First-principles data

Calculations on Sn2AsSe (R-3m) with PBEsol (remark: without LO-TO splitting) yield a maximum zone-center phonon frequency (no LO-TO splitting) of 146 cm-1.
Calculations on Sc2SiGeS6 (R3) with MACE-MPA-0+D3(BJ) (machine-learned potential) yield a minimum optical phonon frequency ω_min at the Γ point (imaginary modes negative) of 98.72 cm-1.
Calculations on Li2MgZn (Fm-3m) with HSE06 yield a cell volume per atom of 17.1 Å^3/atom.
With PBEsol, we obtain for BaLaCuO4 (I4mm) (+3% (001) biaxial strain) a minimum optical phonon frequency ω_min at the Γ point (imaginary modes negative) of 73.90 cm-1.
With LAK, we obtain for AgNi3Al4 (Cmmm) a density of states within about 0.2 eV of the Fermi energy of 0.316 states/eV per atom.
With HSE06, we obtain for LaYV2O8 (I-4) (-3% (100) biaxial strain, out-of-plane dimension fixed) a calculated E_gap of 4.39 eV.
Calculations on RbScO2 (P6_3/mmc) (+1% [1-100] uniaxial strain) with CAM-B3LYP yield a cell volume per atom of 14.8 Å^3/atom. Experimentally, unstrained RbScO2 (P63/mmc) has a volume of 14.63 Å³/atom (diffraction).
With PET-MAD-S 1.6 (machine-learned potential), we obtain for Nb2CSi (Pmm2) a bulk modulus B of 182 GPa.
Calculations on Ta3Ir5 (Amm2) with PBEsol yield a cell volume per atom of 15.2 Å^3/atom.
With PBEsol, we obtain for GeSi7 (Cm) (-1.6% biaxial strain in the (001) plane) (remark: without LO-TO splitting) a maximum zone-center phonon frequency (no LO-TO splitting) of 515 cm-1.
With r2SCAN+rVV10, we obtain for TiIn4N5 (I-4m2) a cell volume per atom of 14.8 Å^3/atom.
With HSE06, we obtain for VCr3W2 (Amm2) a bulk modulus B of 288 GPa.
Calculations on GaAl2P3 (I-4m2) with PET-OMat-S (machine-learned potential) yield a cell volume per atom of 20.9 Å^3/atom.
With PBEsol, we obtain for CsKNa2Te2 (P-3m1) a harmonic average of the effective mass of holes over crystal directions of 0.609 mₑ, a VRH shear modulus G of 10.64 GPa, a VRH Young's modulus of 26.04 GPa, a C11 of 36.68 GPa and a C12 of 10.88 GPa.
With r2SCAN+rVV10, we obtain for TiIrCoAl (F-43m) (at 12 GPa) a cell volume per atom of 12.7 Å^3/atom.
With HSE06, we obtain for Ti6AgAu (Pm-3) a formation energy of -0.14 eV/atom.
Calculations on AlNbO4 (Cmmm) (-3% [100] uniaxial strain) with HSE06 yield a unit-cell edge length a of 6.166 Å, a unit-cell edge length b of 6.485 Å, a lattice parameter c of 2.996 Å, a mass per unit volume of 5.099 g cm⁻³, a mean nearest-neighbor separation of 1.917 Å and a minimum distance from Nb to its nearest neighbors of 1.913 Å.
Calculations on BeCu2Br2Cl2 (Fmm2) with GFN1-xTB (tight binding) yield a bulk modulus B of 29 GPa.
With HSE06, we obtain for HfTaNbIr (F-43m) a formation energy of -0.51 eV/atom.
With r2SCAN, we obtain for AlInWO6 (P312) (+2% (10-10) biaxial strain) (remark: doubtful: two programs disagree under PBEsol) a static εr of 35.8.
Calculations on Al6P2AsSb3 (P3m1) (+3% (11-20) biaxial strain) with LDA yield a calculated E_gap of 0.00 eV.
Calculations on hcp Pt (P6_3/mmc) with r2SCAN (remark: without LO-TO splitting) yield a maximum zone-center phonon frequency (no LO-TO splitting) of 173 cm-1.
With r2SCAN, we obtain for Ga3Al2PAs4 (R3m) (-2.4% [11-20] uniaxial strain) (remark: without LO-TO splitting) a maximum zone-center phonon frequency (no LO-TO splitting) of 390 cm-1.
With PBEsol, we obtain for InSeS (P2_1/c) an average electron effective mass of 0.42 mₑ.